Task: estimate the r²SCAN result for Na2FeC5N6H4O3 (Pnnm) (-3% biaxial strain in the (001) plane, other dimensions held) (remark: doubtful).
Answer: directional harmonic mean hole mass ⟨1/m_h*⟩⁻¹ 5.264 m₀

Task: estimate the r²SCAN+D3(BJ) result for C₄H₄N₆O₅ (P2₁/c, No. 14) (remark: doubtful).
Answer: directional harmonic mean hole mass ⟨1/m_h*⟩⁻¹ 4.417 m₀

Q: What does GAM give for NaIn2Br3 (Immm)?
A: The directional harmonic mean hole mass ⟨1/m_h*⟩⁻¹ is 0.666 m₀, the VRH shear modulus G is 4.84 GPa, the isotropic Young's modulus in the Voigt–Reuss–Hill (VRH) scheme is 13.14 GPa, the Hill-averaged Poisson ratio is 0.358 and the polycrystalline P-wave velocity is 2.433 km s⁻¹.

Task: estimate the GGA-PBEsol result for Zn3HgSSe3 (Pm).
Answer: directional harmonic mean hole mass ⟨1/m_h*⟩⁻¹ 0.177 m₀ and optical transition energy (median) 4.736 eV

Task: estimate the r²SCAN+rVV10 result for Ga2Zn2O5 (P-3m1) (remark: doubtful).
Answer: directional harmonic mean hole mass ⟨1/m_h*⟩⁻¹ 1.310 m₀

Task: estimate the GGA-PBEsol result for WO₃ (tungstic oxide) (P-42₁m, No. 113) (ε_biax = +1% in the (110) plane) (remark: doubtful).
Answer: directional harmonic mean hole mass ⟨1/m_h*⟩⁻¹ 1.670 m₀

Q: What does GGA-PBEsol give for HgZn₄SeTe₄ (P1, No. 1)?
A: The directional harmonic mean hole mass ⟨1/m_h*⟩⁻¹ is 0.137 m₀.

Task: estimate the GGA-PBEsol result for Pb₃MgS₄ (C2/m, No. 12) (ε_biax = -1% in the (001) plane).
Answer: directional harmonic mean hole mass ⟨1/m_h*⟩⁻¹ 0.214 m₀, strain energy 1.699 meV per atom and mean in-plane stress (negative in compression) -1.115 GPa

Q: What does GGA-PBEsol give for Zn₂HgCdMg₄Se₈ (Pm, No. 6)?
A: The directional harmonic mean hole mass ⟨1/m_h*⟩⁻¹ is 0.294 m₀.

Q: What does GGA-PBEsol give for MgCa₂Si₂S₇ (P-42₁m, No. 113)?
A: The directional harmonic mean hole mass ⟨1/m_h*⟩⁻¹ is 3.275 m₀ and the optical transition energy (median) is 6.308 eV.

Q: What does GGA-PBEsol give for Pb4CdSeTe4 (I4/mmm) (remark: doubtful)?
A: The directional harmonic mean hole mass ⟨1/m_h*⟩⁻¹ is 0.138 m₀.

Task: estimate the HSE result for cubic perovskite strontium metasilicate (ε_biax = -0.5% in the (001) plane) (remark: doubtful).
Answer: directional harmonic mean hole mass ⟨1/m_h*⟩⁻¹ 0.856 m₀

Task: estimate the GGA-PBEsol result for In₄NaI₅ (R-3m, No. 166).
Answer: directional harmonic mean hole mass ⟨1/m_h*⟩⁻¹ 0.303 m₀, VRH shear modulus G 7.02 GPa, isotropic Young's modulus in the Voigt–Reuss–Hill (VRH) scheme 18.61 GPa, elastic stiffness constant C11 26.20 GPa and elastic stiffness constant C12 10.34 GPa

Q: What does GGA-PBEsol give for NbNaS₂ (P-6m2, No. 187) (ε_biax = -2% in the (0001) plane)?
A: The directional harmonic mean hole mass ⟨1/m_h*⟩⁻¹ is 0.701 m₀, the strain energy is 9.248 meV per atom and the mean in-plane stress (negative in compression) is -4.328 GPa.

Q: What does r²SCAN+rVV10+SOC give for NbCs₃Se₂Te₂ (Fmm2, No. 42)?
A: The directional harmonic mean hole mass ⟨1/m_h*⟩⁻¹ is 1.496 m₀.

Q: What does r²SCAN+rVV10 give for C₇H₅NO₅ (P-1, No. 2) (ε_biax = +1.6% in the (100) plane)?
A: The directional harmonic mean hole mass ⟨1/m_h*⟩⁻¹ is 2.611 m₀, the strain energy is 0.312 meV per atom and the mean in-plane stress (negative in compression) is 0.331 GPa.

Task: estimate the r²SCAN+D3(BJ)-ATM result for C3H5N9 (P-1) (+3% biaxial strain in the (001) plane, other dimensions held).
Answer: directional harmonic mean hole mass ⟨1/m_h*⟩⁻¹ 5.889 m₀, strain energy 2.645 meV per atom and mean in-plane stress (negative in compression) 1.284 GPa

Task: estimate the r²SCAN result for Hf₂CN₄ (P-3m1, No. 164) (ε_biax = +2% in the (0001) plane).
Answer: directional harmonic mean hole mass ⟨1/m_h*⟩⁻¹ 1.119 m₀, strain energy 9.417 meV per atom and mean in-plane stress (negative in compression) 5.939 GPa

Q: What does r²SCAN give for AlLaF₆ (Fm-3m, No. 225) (under uniaxial strain of -1% in the [110] direction) (remark: doubtful)?
A: The directional harmonic mean hole mass ⟨1/m_h*⟩⁻¹ is 5.803 m₀.

Q: What does GGA-PBEsol give for Cs₆OSe₂ (P-3m1, No. 164) (remark: doubtful)?
A: The directional harmonic mean hole mass ⟨1/m_h*⟩⁻¹ is 1.330 m₀.

Q: What does MS1 give for Mg₅Cd₂S₄Se₃ (R3m, No. 160)?
A: The directional harmonic mean hole mass ⟨1/m_h*⟩⁻¹ is 0.513 m₀.

Task: estimate the WC result for BaLi₂GeS₃Se (Cm, No. 8).
Answer: directional harmonic mean hole mass ⟨1/m_h*⟩⁻¹ 0.899 m₀

Q: What does GGA-PBEsol give for tetragonal caesium lead bromide (under uniaxial strain of -1% in the [001] direction)?
A: The directional harmonic mean hole mass ⟨1/m_h*⟩⁻¹ is 0.188 m₀, the strain energy is 0.592 meV per atom and the uniaxial stress (+ tensile, − compressive) is -0.472 GPa.
Measurements on unstrained CsPbBr3 (Pnma) find a hole mass of 0.26 m_e (angle-resolved photoelectron spectroscopy).

Task: estimate the r²SCAN+D3(BJ) result for C₄O₂S₄ (P2₁/c, No. 14).
Answer: directional harmonic mean hole mass ⟨1/m_h*⟩⁻¹ 3.323 m₀

Q: What does r²SCAN+SOC give for Cs2SrF4 (I4/mmm) (remark: doubtful)?
A: The directional harmonic mean hole mass ⟨1/m_h*⟩⁻¹ is 4.461 m₀.

Task: estimate the HSE result for K2PuCl6 (P-3m1).
Answer: directional harmonic mean hole mass ⟨1/m_h*⟩⁻¹ 2.293 m₀ and largest single-site spin moment (m_max) 3.975 Bohr magnetons

Q: What does MS1 give for YbOCl (R-3m) (-3% uniaxial strain along [11-20], other dimensions held) (remark: 4f levels left out)?
A: The directional harmonic mean hole mass ⟨1/m_h*⟩⁻¹ is 1.939 m₀.

Q: What does LDA give for PSeCl (P2₁/m, No. 11)?
A: The directional harmonic mean hole mass ⟨1/m_h*⟩⁻¹ is 0.747 m₀, the VRH shear modulus G is 14.10 GPa, the isotropic Young's modulus in the Voigt–Reuss–Hill (VRH) scheme is 36.79 GPa, the optical transition energy (median) is 3.518 eV and the Hill-averaged Poisson ratio is 0.305.

Task: estimate the GGA-PBEsol result for Ti₂CaO₅ (P-1, No. 2) (remark: doubtful).
Answer: directional harmonic mean hole mass ⟨1/m_h*⟩⁻¹ 4.482 m₀

Task: estimate the r²SCAN result for RuP₄ (ruthenium tetraphosphide) (C222₁, No. 20).
Answer: directional harmonic mean hole mass ⟨1/m_h*⟩⁻¹ 0.383 m₀

Task: estimate the r²SCAN result for GaYO₃ (Imma, No. 74) (remark: doubtful).
Answer: directional harmonic mean hole mass ⟨1/m_h*⟩⁻¹ 1.029 m₀

Q: What does LDA give for CaV2O6 (C2/m)?
A: The directional harmonic mean hole mass ⟨1/m_h*⟩⁻¹ is 2.986 m₀.